{"formula": "SrMoO3 (strontium molybdenum oxide)", "sg": "Pm-3m", "xc": "GGA-PBEsol", "formation energy [eV/atom]": -2.50}
{"formula": "Zr2Fe3Co", "sg": "R-3m", "xc": "GGA-PBE", "formation energy [eV/atom]": -0.29}
{"formula": "Ca-Pt compound CaPt", "sg": "Cmcm", "xc": "r²SCAN", "formation energy [eV/atom]": -0.94}
{"formula": "Li2ZnGe (lithium zinc germanide)", "sg": "Pmmn", "xc": "r²SCAN", "formation energy [eV/atom]": -0.28}
{"formula": "Rb2CuNiCl6 (rubidium copper nickel chloride)", "sg": "Cmmm", "xc": "r2SCAN+rVV10", "formation energy [eV/atom]": -1.51}
{"formula": "Cu2NiO3 (copper nickel oxide)", "sg": "Pmmn", "xc": "r²SCAN", "formation energy [eV/atom]": -0.86}
{"formula": "Rb2RhCl6", "sg": "Fm-3m", "xc": "r2SCAN+rVV10", "formation energy [eV/atom]": -1.53}
{"formula": "FeCl2 (iron chloride)", "sg": "Pnnm", "measured": "FeCl2 (lawrencite, R-3m): formation enthalpy -1.181 eV/atom (298 K)", "xc": "r2SCAN+U", "formation energy [eV/atom]": -1.19}
{"formula": "HoAu2Si2 (holmium gold silicide)", "sg": "I4/mmm", "xc": "r²SCAN", "formation energy [eV/atom]": -0.57}
{"formula": "CaFe2O4 (calcium iron oxide)", "sg": "C2221", "measured": "CaFe2O4 (Pnma): formation enthalpy -1480 kJ/mol (298 K, thermochemical tables)", "xc": "GGA-PBE", "formation energy [eV/atom]": -1.79}
{"formula": "Mg-Cu-Be compound MgCuBe", "sg": "Imma", "xc": "r²SCAN", "formation energy [eV/atom]": -0.10}
{"formula": "CoVMoO7 (cobalt vanadium molybdenum oxide)", "sg": "P-1", "xc": "r2SCAN+U", "formation energy [eV/atom]": -1.83}
{"formula": "CdI2-type ZrSe2", "xc": "r²SCAN", "formation energy [eV/atom]": -1.58}
{"formula": "Th2GeP2", "sg": "P4/nmm", "xc": "r²SCAN", "formation energy [eV/atom]": -1.29}
{"formula": "SrCoOSe", "sg": "P63mc", "xc": "r2SCAN+rVV10", "formation energy [eV/atom]": -1.77}
{"formula": "Tb3W2B10 (terbium tungsten boride)", "sg": "P6/mmm", "xc": "GGA-PBE", "formation energy [eV/atom]": -0.48}
{"formula": "2H-WSe2", "measured": "formation enthalpy -185.5 kJ/mol (powder, 298.15 K, fluorine combustion calorimetry)", "xc": "r2SCAN+D4", "formation energy [eV/atom]": -0.59}
{"formula": "TlBeF3 (thallium beryllium fluoride)", "sg": "Pnma", "xc": "GGA-PBE", "formation energy [eV/atom]": -2.71}
{"formula": "U2AsSe", "sg": "C2/c", "xc": "r2SCAN+rVV10", "formation energy [eV/atom]": -1.30}
{"formula": "Fe9Rh3Si4 (iron rhodium silicide)", "sg": "P-43m", "xc": "GGA-PBE", "formation energy [eV/atom]": -0.38}
{"formula": "Li2NbSe2Br", "sg": "P-6m2", "xc": "HSE06+D3", "formation energy [eV/atom]": -1.43}
{"formula": "Na4CoO4 (sodium cobalt oxide)", "sg": "P-421c", "xc": "r2SCANh", "formation energy [eV/atom]": -1.48}
{"formula": "Ca5Y4Te11 (calcium yttrium telluride)", "sg": "R-3m", "xc": "r2SCAN+rVV10", "formation energy [eV/atom]": -1.77}
{"formula": "Sc3PbC", "sg": "Pm-3m", "xc": "GGA-PBE", "formation energy [eV/atom]": -0.69}
{"formula": "KNaSeS", "sg": "P63mc", "xc": "r2SCAN+rVV10", "formation energy [eV/atom]": -1.04}
{"formula": "LiCrCl3 (lithium chromium chloride)", "sg": "Cc", "xc": "r2SCAN+rVV10", "formation energy [eV/atom]": -1.69}
{"formula": "MnTaO3F", "sg": "P41", "xc": "r2SCAN+U", "formation energy [eV/atom]": -2.96}
{"formula": "Lu-Ir-Be compound LuIr2Be3", "sg": "P6/mmm", "xc": "r²SCAN", "formation energy [eV/atom]": -0.58}
{"formula": "K2Tl3I5 (potassium thallium iodide)", "sg": "C2/m", "xc": "r2SCAN+rVV10", "formation energy [eV/atom]": -1.05}
{"formula": "Mn2Co2Ga", "sg": "R-3m", "xc": "r²SCAN", "formation energy [eV/atom]": -0.18}
{"formula": "MgGaGe (magnesium gallium germanide)", "sg": "P4/nmm", "xc": "GGA-PBE", "formation energy [eV/atom]": -0.01}
{"formula": "KFe3O6 (potassium iron oxide)", "sg": "C2/m", "xc": "r2SCAN+rVV10", "formation energy [eV/atom]": -1.56}